Simulation summary

Pd5SeY (P4/mmm, #123) | DFT (PBEsol) | cell volume per atom 17 Å³/atom
Sn2SiGe3Se12 (P1) | DFT (PBEsol) | cell volume per atom 27 Å³/atom
merenskyite (PdTe2), (10-10)-plane biaxial strain: +3% | r2SCAN meta-GGA | cell volume per atom 26 Å³/atom [expt.: unstrained PdTe2 (P-3m1): volume 23.90 Å³/atom (113 K, diffraction)]
CuNi2Ti5 (P42/mmc, #131) | EAM (force field) | cell volume per atom 15 Å³/atom
BaCl6Si (Fm-3m, #225) | HSE06 hybrid DFT | cell volume per atom 36 Å³/atom
As3GaIn3P (Cm, #8) | DFT (PBEsol) | cell volume per atom 26 Å³/atom
Ca3Zn2As4 (C2/m) | HSE06 hybrid DFT | cell volume per atom 22 Å³/atom
C4CrNb2Zr (R3m, #160) | r2SCAN meta-GGA | cell volume per atom 11 Å³/atom
AsSbTe3 (C2/m, #12) | rVV10 | cell volume per atom 32 Å³/atom
Al2CuIS3 (Cm, #8) | DFT-LDA | cell volume per atom 21 Å³/atom
Mg2Sc2Hf (I4/mmm) | OFR2 | cell volume per atom 23 Å³/atom
Co2Si2Zr (I4/mmm, #139) | DFT-LDA | cell volume per atom 13 Å³/atom